Simulation summary

- BaSrTaNbO6 in F-43m: WC (remark: doubtful: it includes the strain energy of another functional's geometry) ΔE_mix vs. Fm-3m Ba2TaNbO6 and Fm-3m Sr2TaNbO6 2.966 meV/atom
- InNiO3 in R3c, (11-20)-oriented surface, 5.2 Å film: r²SCAN+rVV10 electron affinity 6.00 eV
- Bi3SbSc2Te9 in Cm, Zr incorporated on the Bi sublattice (site 1 of 3), 11.1% Zr: DFT (LDA) total magnetic moment per cell 0.992 Bohr magnetons, largest on-site spin moment 0.476 Bohr magnetons
- Ag2SiTe4Zn in I-42m: DFT-HSE06 calculated widest band gap in the vicinity of the Fermi level 1.030 eV, calculated highest occupied to lowest unoccupied eigenvalue gap 1.030 eV
- As2Ca2Cd in Cmc2_1: DFT-PBEsol calculated minimum direct band gap 0.910 eV; vs expt.: band gap 1.0 eV (UV/vis absorption)
- RuSiU in Pnma: DFT-PBEsol (remark: doubtful: the cells may be in different spin or electronic states, so their differences needn't come from the stated change) near-Fermi-level density of states (DOS, window half-width ≈ 0.4 eV) 1.518 states/eV per atom
- RbAg3Te2 in P-1: DFT-r2SCAN unit-cell edge length a 4.607 Å, length of lattice vector b 9.095 Å, unit-cell parameter c 9.304 Å
- NiTi2 in Fd-3m: DFT-HSE06 ΔEf -0.29 eV atom⁻¹; vs expt.: formation enthalpy -75.8 kJ/mol (give or take 0.018, by solution calorimetry)
- Mn2Ta3W in P4/mmm: DFT-r2SCAN unit-cell edge length a 3.107 Å, unit-cell parameter c 9.391 Å, mass density 15.32 g/cm^3, average nearest-neighbor distance 2.682 Å, min. internuclear distance 2.662 Å
- MgLa2GeO6 in R-3, Au substituting for Mg, 1 in 7: DFT-r2SCAN total magnetic moment per cell 1 Bohr magnetons, largest on-site spin moment 0.484 Bohr magnetons
- B2 CoFe in Pm-3m: DFT-PBEsol near-Fermi-level density of states (DOS, window half-width ≈ 0.4 eV) 0.869 states/eV per atom, spin polarization around the Fermi energy -64.77 %, largest on-site spin moment 2.736 Bohr magnetons; vs expt.: ordered moment 2.9 μB (for Fe)
- Al6Ni3Pt in P3m1, (11-20)-oriented surface, 4.1 Å film: DFT-r2SCAN E_vac − EF 4.71 eV
- F6FeK2Na in Fm-3m, neutral Na vacancy defect, 40-atom cell: DSH calculated widest band gap in the vicinity of the Fermi level 5.423 eV, total magnetic moment per cell 19 Bohr magnetons, largest on-site spin moment 4.547 Bohr magnetons
- Ti6V7 in R-3m, neutral Ti vacancy defect (15-fold site), 52-atom cell, V-rich: DFT-HSE06 (remark: doubtful: it includes the strain energy of another functional's geometry) defect formation energy 2.77 eV
- AgSrTe3V in P2_1/m: DFT-HSE06 (remark: doubtful: it includes the strain energy of another functional's geometry) ΔEf -0.97 eV atom⁻¹
- Al2Ni3Zn in P4/mmm, (1 1 0)-oriented surface, 6.1 Å film: r²SCAN+rVV10 surface energy γ 1.97 J/m²